In2Al3BN6 in P3m1, no. 156 by MACE-MPA-0 (machine-learned potential) → volume 11.5 Å³/atom
LaAlTa2S8 in Cm, no. 8 by PET-OMat-S (machine-learned potential) → formation energy -1.10 eV/atom
hexagonal Ge2Sb2Te5 in P-3m1, +2% uniaxial strain along [11-20] by HSE06@PBE → calculated smallest direct gap 0.446 eV; vs measured: unstrained Ge2Sb2Te5 (hexagonal, P-3m1): optical gap 0.5 eV
Pb2ZrTiO6 in Pmm2 by GGA-PBEsol (remark: doubtful: it includes the strain energy of another functional's geometry) → formation energy -2.47 eV/atom
indium(II) sulfide (InS) in P63/mmc, no. 194 by SevenNet-0+D3(BJ) (machine-learned potential) → shear modulus (Hill average) 16.08 GPa, Young's modulus (Hill average) 42.24 GPa, elastic constant C11 83.34 GPa, elastic constant C12 35.74 GPa, elastic constant C13 15.28 GPa, elastic constant C33 55.02 GPa
Zr4CoAg in I422 by MACE-MPA-0 (machine-learned potential) → formation energy -0.06 eV/atom
NaAgClBr in R3m, +3% biaxial strain in the (0001) plane by GGA-PBEsol → volume 23.2 Å³/atom
NiFe in C2/m, no. 12, -0.8% strain applied along the [001] axis by PET-OMat-S (machine-learned potential) → volume 11.2 Å³/atom; vs measured: unstrained NiFe (P4/mmm): volume 11.49 Å³/atom (diffraction)
GaBP2 in R3m, no. 160 by GGA-PBEsol → mean electron effective mass 0.32 m_e
MgCoF4 in Cmmm, no. 65 by GGA-PBEsol → formation energy -2.59 eV/atom
Heusler MnRh2Ge in Fm-3m by GGA-PBEsol → lattice constant a 5.994 Å, density 10.29 g/cm³, mean distance to the nearest neighbour 2.595 Å; vs measured: a = 6.03 Å (L2_1 Heusler)
barium titanium trisulfide (BaTiS3) in P4mm, no. 99 by HSE03 → calculated smallest direct gap 0.822 eV; vs measured: BaTiS3 (quasi-1D hexagonal, P63cm): band gap 0.28 eV (optical absorption)
PbO, sheet by GGA-PBE → ionization energy 4.51 eV
AlGaN2 in P3m1 by PET-OMat-S (machine-learned potential) → lowest optical phonon at the zone centre (negative if imaginary) 183.9 cm⁻¹
CdNiCl4 in C2/m, no. 12 by rVV10 → bulk modulus 29 GPa
α-Sn2P2O7 in P21/c, -0.5% biaxial strain in the (001) plane by MACE-MPA-0 (machine-learned potential) → volume 16.3 Å³/atom; vs measured: unstrained Sn2P2O7 (P-1): volume 15.19 Å³/atom (293 K, diffraction)